DD-RSH-CAM predicts that RbGaGeBr6 (P312, trigonal) has a calculated band gap of 4.12 eV.

B3PW91 predicts that cubic antiperovskite Ca3GeO (Pm-3m, cubic) (under 2 GPa pressure) has a calculated band gap of 0.82 eV. In experiments on Ca3GeO (Imma), the optical gap is 0.8 eV (from a Tauc plot for a direct gap, at room temperature, by diffuse reflectance, on a pressed powder).

hybrid DFT (HSE06) gives B2CS (I-42d) a calculated band gap of 2.22 eV.

DFT (LDA) predicts that O (Cmcm, orthorhombic) has a calculated band gap of 1.08 eV.

hybrid DFT (HSE06) gives NaAuCdSiS2Se2 (P1, triclinic) a calculated band gap of 2.40 eV.

hybrid DFT (HSE06) predicts that HfZr3Zn2N2 (Cm, monoclinic) has a calculated band gap of 0.00 eV.

evGW@r²SCAN gives Rb3AuC4N4 (R3c, rhombohedral) (at the lattice parameters of K3AuC4N4) a calculated band gap of 7.58 eV.

MS0 gives ordered Cd0.6Hg0.4S (R3m, rhombohedral) (under uniaxial strain of -2% in the [0001] direction) a calculated band gap of 0.49 eV.

hybrid DFT (HSE06) predicts that PtRh3 (Cmmm, orthorhombic) has a calculated band gap of 0.00 eV.

SCAN gives MgCdPb2P4 (I-4, tetragonal) a calculated band gap of 0.19 eV.

HISS predicts that Rb4Sn3GeSb2Bi2 (Cm, monoclinic) has a calculated band gap of 0.44 eV.

HISS predicts that Ti2PtS3Se3 (P3m1, trigonal) (at the lattice parameters of Sn2PtS3Se3) has a calculated band gap of 1.05 eV.